Calculated properties

r2SCAN meta-GGA predicts that SrCr$_{2}$As$_{2}$ in I4/mmm, No. 139 (remark: not the ground state) has a lattice constant a of 4.098 Å and a lattice constant c of 12.46 Å. Measurements on SrCr2As2 (I4/mmm) find a = 3.918, c = 13.05 Å. r2SCAN meta-GGA gives F$_\text{O}$ (site 1 of 2) in Nb$_{4}$O$_{5}$ in P4$_{2}$/nmc, No. 137 (1 out of 20) a lattice constant a of 6.669 Å, a lattice constant c of 4.834 Å, a mean distance from the doped site to its 4 nearest neighbours of 2.302 Å and a change in volume per atom of 0.724 %. r2SCAN meta-GGA gives NbMoAs$_{2}$ in Pc, No. 7 a lattice constant a of 4.826 Å, a lattice constant b of 4.826 Å, a lattice constant c of 6.271 Å, a density of 8.349 g/cm³, a mean distance to the nearest neighbour of 2.580 Å and a β of the conventional cell of 112.7 °. r2SCAN meta-GGA predicts that TiIrGa$_{5}$ in P4/mmm, No. 123 has a lattice constant a of 4.168 Å and a lattice constant c of 6.508 Å. HSE06 hybrid DFT gives O$_\text{S}$ (2-fold site) in NaBS$_{2}$ in R-3c, No. 167 (1 out of 24) a lattice constant a of 15.16 Å, a lattice constant c of 7.564 Å, a mean distance from the doped site to its 2 nearest neighbours of 1.371 Å and a change in volume per atom of -0.911 %. r2SCAN meta-GGA predicts that Zr$_\text{Hf}$ in Be$_{17}$Hf$_{2}$ in R-3m, No. 166 (1 out of 4) has a lattice constant a of 7.479 Å, a lattice constant c of 10.91 Å, a mean distance from the doped site to its 19 nearest neighbours of 2.761 Å and a change in volume per atom of 0.475 %. r²SCAN+D3(BJ) gives Mg$_\text{Sb}$ in BiSbAs$_{2}$ in R3m, No. 160 (1 out of 7) a lattice constant a of 3.994 Å, a lattice constant c of 23.90 Å, a mean distance from the doped site to its 3 nearest neighbours of 2.690 Å and a change in volume per atom of -2.009 %. r2SCAN meta-GGA gives As substituting for Be in Be2Hf in P6/mmm (1 in 24) a lattice constant a of 3.774 Å, a lattice constant c of 3.189 Å, a mean distance from the doped site to its 3 nearest neighbours of 2.253 Å and a change in volume per atom of 0.573 %.